r²SCAN+rVV10 gives wurtzite InN an atomic volume of 15.5 Å³ per atom. In experiments on InN (P63mc), the volume is 15.39 Å³/atom (diffraction). optB88-vdW predicts that InAlN2 [R-3m] has an atomic volume of 11.0 Å³ per atom. GGA-PBE predicts that L12 Pt3Mn [Pm-3m] has an atomic volume of 15.1 Å³ per atom. In experiments on it, the volume is 14.83 Å³/atom (diffraction). LDA gives tetragonal ordered Mg0.5Hg0.5S [P-4m2] an atomic volume of 23.1 Å³ per atom. GGA-PBEsol gives monoclinic Hg2ZnTe3 [C2] (biaxially strained by -1% in the (100) plane) an atomic volume of 28.1 Å³ per atom. GGA-PBEsol gives cubic Lu2Si2O7 [Fd-3m] an atomic volume of 9.8 Å³ per atom. In the lab, Lu2Si2O7 (C2/m) shows a volume of 12.51 Å³/atom (293 K, diffraction). PET-OMAD-S (machine-learned potential) gives TlSe-type In0.5Ga0.5Se [I4/mcm] an atomic volume of 24.6 Å³ per atom. GGA-PBEsol gives In5GaN4As2 [P31m] an atomic volume of 18.3 Å³ per atom.